Simulation summary

We ran r²SCAN on a (10-2)-oriented surface of double perovskite WCdSr2O6 [P21/c] and found that its surface energy σ is 1.1 J/m2. When MgCa2BaSi2O8 (P-3) is measured, the volume is 12.38 Å³/atom (diffraction). We ran r2SCAN, at 300 K with vibrations on MgCa2BaSi2O8 [P-3] and found that its r2SCAN volume at 300 K including vibrational effects is 12.56 A^3/atom.